Computed values

With PBE+D3(BJ), we obtain for a substitutional Cr impurity at the Mo site (CrMo) (site 3 of 3) in Mo3ReS8 (space group Pmm2, no. 25) (1 out of 6) (remark: doubtful) a substitution energy of 0.76 eV.

With DFT (PBEsol), we obtain for K4HfCS6 (space group Imm2, no. 44) a formation energy of -0.96 eV/atom.

With DFT-LDA, we obtain for ordered Cs0.5Rb0.5W2O6 (space group F-43m, no. 216) a density of 7.028 g/cm³, a mean distance to the nearest neighbour of 2.064 Å, a lattice constant a of 10.27 Å, a mean distance from Cs to its 6 nearest neighbours of 3.232 Å and a mean distance from Rb to its 6 nearest neighbours of 3.222 Å.

Calculations on the (11-20) surface plane of AgIn (space group P3m1, no. 156) (4.7 Å thick film) with rSCAN yield a work function of 4.25 eV.

With DFT (PBEsol), we obtain for the (110) surface plane of Nowotny–Juza LiCdAs (6.7 Å thick film) an ionization potential of 4.35 eV.

Calculations on the (11-20) surface plane of CdPb (space group P-6m2, no. 187) (8.5 Å thick film) with DFT (PBE) yield a work function of 3.65 eV.

Calculations on the (11-20) surface plane of ordered Mg0.25Cd0.25Zn0.5S (space group P3m1, no. 156) (9.8 Å thick film) with r2SCAN meta-GGA (remark: doubtful: it includes the strain energy of another functional's geometry) yield a surface energy of 0.48 J/m2.

Calculations on the (11-20) surface plane of Y2Ni2SiTe (space group R3m, no. 160) (8.6 Å thick film) with PET-OMat-S+D3(BJ) (machine-learned potential) yield a surface energy of 1.53 J/m2.

Calculations on Ta substituting for Hf in HfPtS2Se2 (space group Imm2) (1 in 4) with DFT (PBE) yield a substitution energy of 1.53 eV.

Calculations on ordered Ta0.5Nb0.5SSe (space group Cm, no. 8) with PBE+D3(BJ) yield a density of states within about 0.2 eV of the Fermi level of 0.680 states/eV per atom.

With DFT (PBE), we obtain for the (010) surface plane of MnFe2 (space group Cmmm, no. 65) (8.0 Å thick film) a surface energy of 2.54 J/m2.

Calculations on the (001) surface plane of FeB-type TiSi (space group Pnma, no. 62) (7.4 Å thick film) with DFT (PBE) yield a work function of 4.08 eV.

With SCAN, we obtain for the neutral Si vacancy (VSi) (site 1 of 2) in PtPdSi2 (space group P21/m, no. 11) (supercell of 32 atoms) a density of states within about 0.4 eV of the Fermi level of 0.222 states/eV per atom.

Calculations on the (11-20) surface of Pb3Sn2SSe4 (space group R3m) (6.4 Å film) with HSE06 hybrid DFT yield a computed smallest direct gap of 1.069 eV.

Calculations on the (110) surface plane of CsCl-type ScAg (7.2 Å thick film) with r²SCAN+rVV10 (remark: doubtful: it includes the strain energy of another functional's geometry) yield a surface energy of 1.43 J/m2.

Calculations on the (10-10) surface of Ti2CN (space group P-3m1) (10.4 Å film) with RPBE (remark: doubtful: it includes the strain energy of another functional's geometry) yield a surface energy of 2.14 J/m2.

Calculations on a substitutional vanadium impurity at the Ta site in TaWO4 (space group P-6m2, no. 187) (1 out of 4) with rVV10 yield a density of states within about 0.4 eV of the Fermi level of 0.193 states/eV per atom, a spin polarisation near the Fermi level of -24.27 % and a net spin moment of the cell of 2.387 μB.

Calculations on the (101) surface plane of HfWO4 (space group P4/mmm, no. 123) (5.7 Å thick film) with DFT (PBE) (remark: doubtful: it includes the strain energy of another functional's geometry) yield a surface energy of 0.89 J/m2.

With TPSS, we obtain for ordered ZrBr1.5Cl2.5 (space group P1, no. 1) a computed band gap of 3.22 eV.

Experiment gives bulk SiO2 (P42/mnm) an optical gap of 8.75 eV (single crystal, 290 K, optical absorption threshold). Calculations on the (0001) surface plane of α-quartz SiO2 (5.5 Å thick film) with HSE03 yield a computed smallest direct gap of 4.842 eV.

With DFT (PBE), we obtain for the neutral Pt vacancy (VPt) in half-Heusler YPtSb (24-atom cell, chemical potentials of the pure elements) (remark: doubtful: it includes the strain energy of another functional's geometry) a formation energy of 1.38 eV.

Calculations on ordered Cs0.5K0.5Cl (space group P4/mmm, no. 123) with DFT (PBE) yield a mean electronic relative permittivity of 2.646, a long-wavelength refractive index (mean over directions) of 1.627 and a birefringence (extraordinary less ordinary index) of 0.006.

Calculations on a neutral Sb-on-Bi antisite (SbBi) in Ge2BiSbTe5 (space group Cm, no. 8) (36-atom cell, chemical potentials of the pure elements) with DFT-LDA (remark: doubtful: it includes the strain energy of another functional's geometry) yield a formation energy of 0.17 eV.

With DFT (PBE), we obtain for Al (space group Fm-3m, no. 225) a density of states within about 0.4 eV of the Fermi level of 0.423 states/eV per atom.

Calculations on the (001) surface plane of Co2Cu2Al (space group I4/mmm, no. 139) (7.3 Å thick film) with DFT (PBE) yield a magnetic moment of 0.30 μB/atom.

Calculations on the neutral O vacancy (VO) in O3-NaScO2 (space group R-3m, no. 166) (28-atom cell, chemical potentials of the pure elements) with MACE-MPA-0+D3(BJ) (machine-learned potential) yield a formation energy of 7.79 eV.

Calculations on the (11-20) surface of TiMoC (space group P3m1) (7.5 Å film) with DFT (PBE) yield a density of states within about 0.2 eV of the Fermi level of 0.789 states/eV per atom.

With rev-vdW-DF2, we obtain for a 2D form of CoSb2Te4 (space group R-3m, no. 166) (layer count 2) a density of states within about 0.2 eV of the Fermi level of 0.485 states/eV per atom, a spin polarisation near the Fermi level of 46.65 % and a largest spin moment on one atom of 0.823 μB.

Calculations on a substitutional Al impurity at the Si site (AlSi) in CaMnSi (space group P4/nmm, no. 129) (doped with 12.5% aluminum) with rVV10 yield a density of states within about 0.4 eV of the Fermi level of 0.770 states/eV per atom, a spin polarisation near the Fermi level of -15.18 %, a net spin moment of the cell of 13.6 μB and a largest spin moment on one atom of 1.998 μB.

Calculations on the neutral Ta vacancy (VTa) (next to 5 As, 3 P and 1 Ta) in ordered TaAs1.5P0.5 (space group Cm, no. 8) (36-atom cell, chemical potentials of the pure elements) with PET-MAD-S 1.6 (machine-learned potential) yield a formation energy of 3.89 eV.

With PET-MAD-S 1.6 (machine-learned potential), we obtain for a neutral Zr-on-Hf antisite in HfZrN2 (space group P-6m2) (36-atom cell, from the pure elements) a formation energy of -0.12 eV.

With MACE-MPA-0 (machine-learned potential), we obtain for MnFePtNi (space group P4mm, no. 99) a bulk modulus of 178 GPa.